{"compound": "elemental selenium", "space_group": "P3121", "method": "PBEsol", "volume per atom [A^3/atom]": 24.1, "lab value": "volume 27.10 Å³/atom (diffraction)"}
{"compound": "intermetallic Ta2RhPt", "space_group": "Cmmm", "method": "TM", "volume per atom [A^3/atom]": 15.8}
{"compound": "NaYGe2S4", "space_group": "P2/m", "method": "PET-MAD-S 1.6 (machine-learned potential)", "volume per atom [A^3/atom]": 21.3}
{"compound": "Mo2Al3", "space_group": "I4/mmm", "method": "HISS", "volume per atom [A^3/atom]": 15.1}
{"compound": "Sr4ZnCdO6 (strontium zinc cadmium oxide)", "space_group": "C2/m", "system": "at a pressure of 6 GPa", "method": "PBEsol", "volume per atom [A^3/atom]": 14.5}
{"compound": "TiGeSe", "space_group": "P4/nmm", "system": "uniaxial [100] strain of +0.5%", "method": "PBEsol", "volume per atom [A^3/atom]": 16.6}
{"compound": "AgCuAl2S4", "space_group": "I-42m", "system": "at 10 GPa", "method": "HSE06", "volume per atom [A^3/atom]": 17.9}
{"compound": "Co4AgNiAl2", "space_group": "Cmmm", "method": "MACE-MPA-0 (machine-learned potential)", "volume per atom [A^3/atom]": 12.4}